First-principles data

Crystal, Space group, Method, Heat of formation [eV/atom], observed
tellurium trioxide, "Pnna, No. 52", DFT-r2SCAN, -0.89, TeO3 (R-3c): formation enthalpy -0.911 eV/atom
ReO3-type scandium fluoride, -, DFT-r2SCAN, -4.26, formation enthalpy -1629.2 kJ/mol (298 K)
Be4TeO7, "F-43m, No. 216", DFT-r2SCAN, -2.36, -
As2Te2S, "R-3m, No. 166", r2SCAN+rVV10, -0.04, -
zirconium germanate, "I41/amd, No. 141", DFT-r2SCAN, -2.78, -
Ta5Se2, I4/mmm, r2SCAN+rVV10, -0.47, -
Ba2Cu2AlF11, "P32, No. 145", DFT-r2SCAN, -3.27, -
silver orthovanadate, "I-42m, No. 121", DFT-r2SCAN, -1.23, -
Nd2Ti2O5S2, I4/mmm, DFT-r2SCAN, -3.16, -
AgGa5Te8, C2, r2SCAN+rVV10, -0.36, -
paraelectric barium aluminate, -, DFT-r2SCAN, -3.32, "BaAl2O4 (P63): formation enthalpy -3.441 eV/atom (298 K, Kubaschewski's thermochemical tables)"
ordered Mg0.5Hg0.5SnP2, "I-4, No. 82", r2SCAN+rVV10, -0.20, -
La3TiP5, "P63/mcm, No. 193", DFT-r2SCAN, -1.44, -
KZn(CO3)F, "P-6c2, No. 188", DFT-r2SCAN, -2.01, -
HfTeO5, C2/c, DFT-r2SCAN, -2.19, -
As8Te9, "R-3m, No. 166", r2SCAN+rVV10, 0.03, -
perovskite sodium manganese trifluoride, -, r2SCAN+U, -2.97, -
BaZnB2O5, "C2, No. 5", DFT-r2SCAN, -2.61, -
ZnInAlSe4, "I-4, No. 82", r2SCAN+rVV10, -0.86, -
ZrTi2O6, "Cm, No. 8", DFT-r2SCAN, -3.42, -
gallium telluride, "R3m, No. 160", r2SCAN+rVV10, -0.41, "GaTe (C2/m): formation enthalpy -78.8 kJ/mol (298 K, calorimetry)"